DFT results

1. MgCu2-type ScNi2: AM05 atomic volume 13 Å^3/atom [experiment: volume 13.72 Å³/atom (diffraction)]
2. calomel (mercury monochloride): PBE atomic volume 32 Å^3/atom [experiment: volume 27.35 Å³/atom (diffraction)]
3. Ba2BiInS5 (Cmc21): BEEF-vdW atomic volume 29 Å^3/atom [experiment: volume 27.36 Å³/atom (293 K, diffraction)]
4. tetragonal manganese germanium phosphide (I-42d): PBE+U atomic volume 22 Å^3/atom
5. tetragonal iron hemiboride: optB86b-vdW atomic volume 9 Å^3/atom [experiment: volume 9.24 Å³/atom (diffraction)]
6. rhombohedral thallium arsenic selenide (R3m): B3LYP (remark: it relaxed far from the starting structure) atomic volume 37 Å^3/atom [experiment: volume 28.50 Å³/atom (diffraction)]
7. rutile iron difluoride (P4_2/mnm): r²SCAN atomic volume 12 Å^3/atom [experiment: volume 12.17 Å³/atom (diffraction)]
8. orthorhombic calcium iridate (Cmcm): HSE06+D3 atomic volume 11 Å^3/atom [experiment: volume 11.34 Å³/atom (298 K, diffraction)]
9. LaRhO3 (Pnma): PBE atomic volume 13 Å^3/atom [experiment: volume 12.43 Å³/atom (294 K, diffraction)]
10. omeiite (OsAs2): PBE atomic volume 17 Å^3/atom [experiment: volume 16.66 Å³/atom (298 K, diffraction)]
11. orthorhombic corrosive sublimate (Pnma): revPBE (remark: it relaxed far from the starting structure) atomic volume 53 Å^3/atom [experiment: volume 27.37 Å³/atom (diffraction)]
12. NaIn(TeO3)2 (Pbca): PBEsol atomic volume 15 Å^3/atom [experiment: volume 14.96 Å³/atom (298 K, diffraction)]
13. Pb5(PO4)3Cl (P63/m): r2SCAN+D4 atomic volume 15 Å^3/atom [experiment: volume 15.14 Å³/atom (diffraction)]
14. hexagonal Re2C (P6_3/mmc): vdW-DF-cx atomic volume 11 Å^3/atom
15. olivine-type Cd2GeO4 (Pnma): AM05 atomic volume 14 Å^3/atom [experiment: volume 13.54 Å³/atom (diffraction)]
16. HoN (Fm-3m): HSEsol atomic volume 14 Å^3/atom [experiment: volume 14.44 Å³/atom (diffraction)]
17. tetragonal plumbous oxide (P4/nmm): r2SCANh atomic volume 21 Å^3/atom [experiment: volume 19.63 Å³/atom (78 K, diffraction)]
18. K2AgVS4 (Fddd): r²SCAN atomic volume 26 Å^3/atom [experiment: volume 26.18 Å³/atom (diffraction)]
19. orthorhombic CsSmCdSe3 (Cmcm): r2SCAN0 atomic volume 33 Å^3/atom [experiment: volume 31.66 Å³/atom (153 K, diffraction)]
20. hcp elemental cadmium: LDA atomic volume 20 Å^3/atom [experiment: volume 21.59 Å³/atom (diffraction)]
21. CaMg2Bi2 (P-3m1): PBE+D3 atomic volume 29 Å^3/atom [experiment: volume 29.57 Å³/atom (173 K, diffraction)]
22. hexagonal Sc5Sn3 (P6_3/mcm): HSE06 atomic volume 23 Å^3/atom [experiment: volume 22.85 Å³/atom (diffraction)]
23. tetragonal BaCuSeF (P4/nmm): SCAN atomic volume 20 Å^3/atom
24. orpiment (arsenious sulfide) (P2_1/c): r²SCAN atomic volume 26 Å^3/atom [experiment: volume 23.38 Å³/atom (diffraction)]